{"formula": "Pd2Al", "sg": "#140", "xc": "HSE", "DOS near EF (about ±0.2 eV) [states/eV per atom]": 0.281}
{"formula": "Sc4GaN5", "sg": "#119", "xc": "PET-OMAD-S+D3(BJ) (machine-learned potential)", "ΔEf [eV/atom]": -1.54}
{"formula": "rock-salt TaC", "sg": "Fm-3m", "xc": "MGGAC", "DOS near EF (about ±0.2 eV) [states/eV per atom]": 0.292, "average band velocity magnitude at EF [10⁵ m/s]": 10.29}
{"formula": "Pb2ZrTiO6 (PZT 50/50)", "sg": "#123", "xc": "GGA-PBEsol", "hole effective mass mh* harmonically averaged over directions [mₑ]": 0.432, "median energy of optical excitations [eV]": 5.374}
{"formula": "Au2HgSiSeTe3", "sg": "#1", "xc": "PET-OMAD-S (machine-learned potential)", "remark": "without LO-TO splitting", "highest Γ-point phonon frequency [1/cm]": 392}
{"formula": "Cs2Zn2SbP", "sg": "P-6m2", "case": "P-6m2 order with 50% unlike pairs", "xc": "r2SCAN0", "remark": "doubtful: it includes the strain energy of another functional's geometry", "energy per atom referenced to the P-6m2-ordered phase with 0% unlike pairs [meV/atom]": -31.00}
{"formula": "MgScAg2", "sg": "#123", "case": "in the unit cell of MgYAg2", "xc": "r²SCAN", "Debye temperature (elastic) [K]": 246.2}
{"formula": "SnGeSe2", "sg": "#227", "xc": "r²SCAN", "total-energy difference E − E(ordered R-3m) [meV/atom]": 0.062}
{"formula": "Ag3Pd5", "sg": "#44", "xc": "HSE", "computed energy gap [eV]": 0.00}
{"formula": "ZnAl4Sb4S", "sg": "#160", "xc": "SevenNet-0 (machine-learned potential)", "incompressibility [GPa]": 48}
{"formula": "Hf2MnIr2NiAl2", "sg": "#115", "xc": "HSE", "atomic volume [Å³ per atom]": 14.8}
{"formula": "cubic potassium hexachlororhenate", "expt.": "volume 26.64 Å³/atom (diffraction)", "xc": "MACE-MPA-0 (machine-learned potential)", "remark": "not the ground state", "atomic volume [Å³ per atom]": 29.1}
{"formula": "CrMn2Ir", "sg": "Fm-3m", "xc": "GGA-PBEsol", "remark": "doubtful", "ΔEf [eV/atom]": -0.02}
{"formula": "KCuC2", "sg": "#123", "xc": "r2SCAN0", "computed minimum direct band gap [eV]": 3.893, "median energy of optical excitations [eV]": 6.921}
{"formula": "PdNiCuSn", "sg": "Pmmm", "case": "+3.6% shear strain between [001] and [010]", "xc": "GGA-PBEsol", "computed energy gap [eV]": 0.00}
{"formula": "Ti5C2N3", "sg": "#71", "case": "+3% biaxial strain parallel to (001), zero out-of-plane strain", "xc": "HSE", "computed energy gap [eV]": 0.00}